Computed values

Calculations on PbCsPS4 [Pnma] with r2SCAN+rVV10 yield a cell volume per atom of 27.6 Å³/atom. Measurements on PbCsPS4 (Pnma) find a volume of 28.09 Å³/atom (293 K, diffraction).
Calculations on LiV2O5 [Cmc21] with r2SCAN+U yield a cell volume per atom of 12.5 Å³/atom. In the lab, LiV2O5 (Cmcm) shows a volume of 12.53 Å³/atom (diffraction).
With r²SCAN, we obtain for ScB2C2 [Pbam] a cell volume per atom of 9.2 Å³/atom.
With r²SCAN, we obtain for KPrS2O8 [P-1] a cell volume per atom of 13.3 Å³/atom. When it is measured, the volume is 13.17 Å³/atom (diffraction).